First-principles data

Crystal & Symmetry & System & observed & Functional & Remark & Result \\
\hline
TaSi2 (tantalum disilicide) & P6/mmm & - & TaSi2 (P6422): volume = 14.47 Å³/atom (diffraction) & DFT (r2SCAN) & - & volume 14.5 Å³/atom \\
In2GaAlP4 & Cm & - & - & DFT (PBE) & - & hole mass (harmonic mean over directions) 0.197 m_e \\
Zr6CN3 & R3 & - & - & DFT (r2SCAN) & - & density of states within about 0.2 eV of the Fermi level 0.594 states/eV per atom \\
W2MoO9 & Cmmm & (001) plane strained biaxially by -0.5% & - & DFT (PBE) & - & energy relative to the unstrained cell 1.257 meV/atom; mean in-plane stress, positive in tension -2.241 GPa \\
La4FeCo3Si4 & I-42m & - & - & SevenNet-l3i5 (machine-learned potential) & without LO-TO splitting & top optical phonon 347 cm-1 \\
TiWN2 & R-3m & - & - & WC & - & density of states within about 0.2 eV of the Fermi level 0.538 states/eV per atom; mean Fermi velocity 5.895 10⁵ m/s \\
SmAuGa3 & I-4m2 & - & - & DFT (PBE) & - & volume 20.6 Å³/atom \\
4H-SnS2 & P63mc & -0.8% biaxial strain in the (0001) plane & unstrained SnS2 (CdI2 type (C6), P-3m1): smallest direct gap = 2.88 eV (direct transition, optical absorption) & hybrid DFT (HSE06) & - & calculated smallest direct gap 2.280 eV \\